Computed values

orthorhombic strontium bismuth niobium oxide (SrBi<sub>2</sub>Nb<sub>2</sub>O<sub>9</sub>) (space group Cmc2<sub>1</sub>, no. 36), geometry optimized with r2SCAN
functional: G0W0 from r2SCAN, plus r2SCAN's shift by spin-orbit coupling
computed band gap: 4.0 eV
measured: band gap = 3.43 eV (powder, UV-visible absorption edge)